alpha-Ti (P63/mmc), +0.5% biaxial strain in the (11-20) plane | PBEsol | atomic volume 16.7 Å³/atom; vs experimental value: unstrained Ti (P63/mmc): volume = 17.66 Å³/atom (diffraction)